Calculated properties

Formula; Space group; Case; Functional; Remark; Mean atomic volume [Å3/atom]; observed
Li2AgSb; Cmcm, no. 63; +2.4% biaxial strain in the (001) plane; WC; -; 20.8; unstrained Li2AgSb (F-43m): volume 17.83 Å³/atom (diffraction)
Pd2GeSi; Pmn21, no. 31; -2% biaxial strain in the (100) plane; PET-OMat-S (machine-learned potential); -; 15.7; -
Fe; Fm-3m, no. 225; -; DFT-PBEsol; doubtful; 9.9; volume 11.58 Å³/atom (diffraction)
Mg4SSeTe2; Pm, no. 6; Pm order with 46% unlike pairs; DFT-PBEsol; -; 28.5; -
AlBSb2; R3m, no. 160; at 3 GPa; MACE-MPA-0 (machine-learned potential); -; 22.8; -
ThAu2; P6/mmm, no. 191; -; SevenNet-0 (machine-learned potential); -; 22.8; volume 22.25 Å³/atom (diffraction)
TeSe; P4/mmm, no. 123; -; LAK; -; 28.6; -
Al4Te2SeS; P3m1; +1.5% biaxial strain in the (0001) plane; PBE+D3(BJ); -; 27.2; -
Cs2PbSnI6; P4/m, no. 83; -; SevenNet-l3i5 (machine-learned potential); -; 49.9; -
Si7C; P-43m, no. 215; -4.5% biaxial strain in the (001) plane; DFT-r2SCAN; -; 16.3; -
GeHf3O8; P3; -; MACE-MPA-0 (machine-learned potential); -; 27.2; -
AuCu5Sn6; C2/m; +1% uniaxial strain along [100]; SevenNet-l3i5 (machine-learned potential); -; 20.1; -